GGA-PBEsol gives InGa4AlSb6 (space group P3m1) (under uniaxial strain of -4.5% in the [11-20] direction, other dimensions fixed) (remark: without LO-TO splitting) a highest Γ-point phonon frequency of 332 cm^-1.

SevenNet-l3i5+D3(BJ) (machine-learned potential) predicts that PbZnSeTe (space group R3m) (remark: without LO-TO splitting) has a highest Γ-point phonon frequency of 188 cm^-1.

GGA-PBEsol gives VCo2Zn (space group P4/mmm) ([110]–[001] shear strain: +3%) (remark: without LO-TO splitting) a highest Γ-point phonon frequency of 294 cm^-1.

r²SCAN gives Mg2AgGaTe4 (space group I-42m) (under uniaxial strain of +1.5% in the [001] direction) (remark: without LO-TO splitting) a highest Γ-point phonon frequency of 261 cm^-1.

MACE-MPA-0+D3(BJ) (machine-learned potential) gives Sr2P2O2S3 (space group C2/m) (remark: without LO-TO splitting) a highest Γ-point phonon frequency of 868 cm^-1.

PET-MAD-S 1.6 (machine-learned potential) predicts that AgCu2Al3 (space group P-3m1) (remark: without LO-TO splitting) has a highest Γ-point phonon frequency of 301 cm^-1.

GGA-PBEsol gives SrPdO3 (space group P63mc) (remark: without LO-TO splitting) a highest Γ-point phonon frequency of 627 cm^-1.

r²SCAN predicts that Cd4SSe3 (space group P-43m) (remark: without LO-TO splitting) has a highest Γ-point phonon frequency of 255 cm^-1.

r²SCAN gives PdAg2 (space group P-3m1) (on the lattice of PdZn2) (remark: without LO-TO splitting) a highest Γ-point phonon frequency of 263 cm^-1.

GGA-PBEsol predicts that BaRhGa (space group P4/nmm) (on the lattice of SrRhGa) (remark: without LO-TO splitting) has a highest Γ-point phonon frequency of 240 cm^-1.

GFN1-xTB (tight binding) predicts that SnGe5C2 (space group Cmm2) (under an applied pressure of 8 GPa) (remark: doubtful: it relaxed to a cell whose proportions differ from the given one's by over 8%; without LO-TO splitting) has a highest Γ-point phonon frequency of 658 cm^-1.

HSE predicts that MgTaN2 (space group I41/amd) (remark: without LO-TO splitting) has a highest Γ-point phonon frequency of 602 cm^-1.

r²SCAN gives SrGa2O4 (space group P21/m) (remark: without LO-TO splitting) a highest Γ-point phonon frequency of 626 cm^-1.

GGA-PBEsol gives eta-AuSn4 (space group Ccce) (under uniaxial strain of +3% in the [100] direction) (remark: without LO-TO splitting) a highest Γ-point phonon frequency of 138 cm^-1.

r²SCAN predicts that KAgC2 (space group P4/mmm) (remark: without LO-TO splitting) has a highest Γ-point phonon frequency of 2014 cm^-1. Experiment gives it a highest zone-centre phonon of 1963 cm⁻¹ (Raman).

EAM (force field) gives hcp Ni (remark: without LO-TO splitting) a highest Γ-point phonon frequency of 309 cm^-1.

rVV10 predicts that Se5S3 (space group P1) (remark: without LO-TO splitting) has a highest Γ-point phonon frequency of 386 cm^-1.

HSE gives ScAg2Si2 (space group I4/mmm) (remark: without LO-TO splitting) a highest Γ-point phonon frequency of 542 cm^-1.

AM05 predicts that Na2TlPSe4 (space group I-42m) (remark: without LO-TO splitting) has a highest Γ-point phonon frequency of 411 cm^-1.

HSE predicts that Pd3Cu (space group Pm-3m) (remark: without LO-TO splitting) has a highest Γ-point phonon frequency of 228 cm^-1.

HSE predicts that Bi2O2Se (space group I4/mmm) (+3% (100) biaxial strain, out-of-plane dimension fixed) (remark: without LO-TO splitting) has a highest Γ-point phonon frequency of 412 cm^-1.

GGA-PBEsol predicts that BaAg2S2 (space group I41/amd) (remark: without LO-TO splitting) has a highest Γ-point phonon frequency of 343 cm^-1.

MACE-MPA-0 (machine-learned potential) predicts that YPb2SbO6 (space group C2/m) ([001]–[010] shear strain: +1.5%) (remark: without LO-TO splitting) has a highest Γ-point phonon frequency of 677 cm^-1.

GGA-PBEsol predicts that AlN (space group Fm-3m) (-1.2% biaxial strain in the (001) plane) (remark: without LO-TO splitting) has a highest Γ-point phonon frequency of 512 cm^-1. Experimentally, AlN (F-43m) has a highest zone-centre phonon of 646 cm⁻¹ (film, infrared spectroscopic ellipsometry).

PET-OMat-S (machine-learned potential) predicts that TiRh2Al3 (space group P4/mmm) (+1.5% (001) biaxial strain, out-of-plane dimension fixed) (remark: without LO-TO splitting) has a highest Γ-point phonon frequency of 353 cm^-1.

GGA-PBEsol predicts that NaAuZn2Sn (space group I4mm) (remark: without LO-TO splitting) has a highest Γ-point phonon frequency of 180 cm^-1.

GGA-PBEsol gives TiNi2Ge (space group P63/mmc) (remark: without LO-TO splitting) a highest Γ-point phonon frequency of 285 cm^-1.

SevenNet-0 (machine-learned potential) gives Bi2GaO4F (space group C2/m) (remark: without LO-TO splitting) a highest Γ-point phonon frequency of 506 cm^-1.

PET-OMat-S+D3(BJ) (machine-learned potential) predicts that Sn2SiS2Se4 (space group P3m1) (remark: without LO-TO splitting) has a highest Γ-point phonon frequency of 445 cm^-1.

r²SCAN predicts that ScZr3C (space group Pm-3m) (on the lattice of ScZr3O) (remark: without LO-TO splitting) has a highest Γ-point phonon frequency of 550 cm^-1.

GGA-PBEsol predicts that MoNi2Al (space group P4/mmm) (remark: without LO-TO splitting) has a highest Γ-point phonon frequency of 332 cm^-1.

GFN1-xTB (tight binding) gives W3S5Te (space group Cm) (remark: doubtful: it relaxed to a cell whose proportions differ from the given one's by over 8%; without LO-TO splitting) a highest Γ-point phonon frequency of 430 cm^-1.